TiZrN₂ (space group P4/mmm) | PET-OMAD-S (machine-learned potential) | ΔH_f -1.89 eV per atom
Ni₃RuGe₄ (space group Pm) | GGA-PBE (remark: doubtful: it includes the strain energy of another functional's geometry) | ΔH_f -0.23 eV per atom
MoMg₂P₂F (space group P-6m2) | r²SCAN (remark: doubtful: it includes the strain energy of another functional's geometry) | ΔH_f -1.10 eV per atom
FeAgBaAs₂ (space group F222) | r²SCAN (remark: doubtful: it includes the strain energy of another functional's geometry) | ΔH_f -0.57 eV per atom
BiNaO₂ (space group P4mm) | vdW-DF-cx (remark: doubtful: it includes the strain energy of another functional's geometry) | ΔH_f -1.29 eV per atom
AlGaYN₃ (space group I4mm) | GGA-PBEsol | ΔH_f -0.92 eV per atom
Cd₈Se₃Te₅ (space group Pm), Pm-type order, 50% pairs of dissimilar atoms | LDA | ΔH_f -0.41 eV per atom
wurtzite AlP (space group P63mc) | SCAN | ΔH_f -0.75 eV per atom; vs measured: AlP (F-43m): formation enthalpy = -164.5 kJ/mol, or -0.8525 eV/atom (298 K, relative to white phosphorus)
Al₄NiRu₂Ir (space group Pmm2) | GGA-PBE (remark: doubtful: it includes the strain energy of another functional's geometry) | ΔH_f -0.74 eV per atom
MoWN₂ (space group Pmm2) | LDA (remark: doubtful: it includes the strain energy of another functional's geometry) | ΔH_f -0.65 eV per atom
In₈SeS₄Te₃ (space group Cmm2) | LDA (remark: doubtful: it includes the strain energy of another functional's geometry) | ΔH_f -0.39 eV per atom
GeSc₂S₂Te₂ (space group R3m) | LDA (remark: doubtful: it includes the strain energy of another functional's geometry) | ΔH_f -0.57 eV per atom
AgLiB₂Si₂ (space group P-3m1) | GGA-PBEsol | ΔH_f 0.15 eV per atom
WHf₃O₈ (space group P1) | GGA-PBE | ΔH_f -2.92 eV per atom
SnZrS₃Se (space group P3m1) | GGA-PBE (remark: doubtful: it includes the strain energy of another functional's geometry) | ΔH_f -0.88 eV per atom
NbBaPO₂ (space group P4/mmm) | r²SCAN | ΔH_f -2.09 eV per atom
YScInN3 (space group Imm2) | AM05 (remark: doubtful: it includes the strain energy of another functional's geometry) | ΔH_f -1.11 eV per atom
BiTeI (space group P6₃mc) | PBE+D3(BJ) | ΔH_f -0.50 eV per atom; vs measured: BiTeI (P3m1): formation enthalpy = -82.58 kJ/mol (298 K, EMF data of Aliev and Babanly 2008)
2H-SiC (space group P63mc), started as wurtzite | r2SCAN+rVV10 (remark: doubtful: it includes the strain energy of another functional's geometry) | ΔH_f -0.36 eV per atom; vs measured: SiC (β, F-43m): formation enthalpy = -65 kJ/mol (298.15 K)
La2IrIn8 (space group P4/mmm) | GGA-PBEsol | ΔH_f -0.48 eV per atom
NiFe₃O₆ (space group Pc) | PBE+U | ΔH_f -1.50 eV per atom
TiSSe (space group P-6m2) | PBE+D3(BJ) | ΔH_f -1.13 eV per atom
AlTaN₂ (space group P-6) | LDA (remark: doubtful: it includes the strain energy of another functional's geometry) | ΔH_f -1.07 eV per atom
Nb₂ZrHfO₈ (space group Pmm2) | SevenNet-l3i5 (machine-learned potential) | ΔH_f -2.79 eV per atom
AlTlP₂ (space group R3m) | MACE-MPA-0 (machine-learned potential) | ΔH_f -0.17 eV per atom
Pb₂PH (space group P3m1) | PET-OMat-S (machine-learned potential) | ΔH_f 0.22 eV per atom
NiPtW₂ (space group Pmmm) | GGA-PBE | ΔH_f -0.06 eV per atom
Al₄P₂AsSb (space group Pmm2) | r²SCAN | ΔH_f -0.55 eV per atom
Cu₂EuSb₂ (space group P4/nmm) | PBE+U | ΔH_f -0.44 eV per atom
In₂PSb (space group R3m) | PET-OMAD-S (machine-learned potential) | ΔH_f -0.09 eV per atom
Cr₂Hf₄BN (space group P-3m1) | GGA-PBEsol (remark: doubtful: it includes the strain energy of another functional's geometry) | ΔH_f -0.34 eV per atom
Fe₃SSe₂ (space group P-3m1) | GGA-PBE | ΔH_f -0.11 eV per atom